Cs2H2P2O7 (C2/c): calculated and measured properties

Volume: calculated: DFT-r2SCAN 15.94 Å³/atom | experiment: 15.86 Å³/atom (diffraction)